DFT results

At the HSE level, Pb3GeSe4 (No. 166) shows a calculated bandgap energy of 0.61 eV.
At the MACE-MPA-0+D3(BJ) (machine-learned potential) level, In7GaSb5As3 (P3m1) (at 2 GPa) shows a volume of 30.6 Å^3/atom.
According to evGW0@PBEsol, Ba3SSe2 (No. 164) (+1% biaxial strain in the (11-20) plane) has a calculated minimum vertical band gap of 3.710 eV.
At the vdW-DF-cx level, carbon tetrafluoride (No. 15) shows a volume of 12.7 Å^3/atom. When it is measured, the volume is 13.28 Å³/atom (diffraction).